DFT results

Compound & Symmetry & System & Functional & Result & observed \\
\hline
CoPd & R-3m & at 3 GPa & PBEsol+SOC & D(E) averaged from about 0.2 eV below to about 0.2 eV above E$_F$ 1.062 states/eV per atom; highest spin magnetic moment among all atomic sites 1.867 Bohr magnetons; highest atom-resolved orbital moment m$_L$ in absolute value 0.099 Bohr magnetons & Co0.5Pd0.5 (alloy, Fm-3m) at ambient pressure: ordered moment 1.97 μB (for Co, magnetic diffuse neutron scattering) \\
PtMn & P4/mmm & - & DFT-PBEsol & density 14.94 g/cm³; average nearest-neighbor distance ⟨d$_{NN}$⟩ 2.679 Å; shortest Pt nearest-neighbour distance 2.679 Å; maximum distance from Pt to its first-shell neighbors 2.742 Å & - \\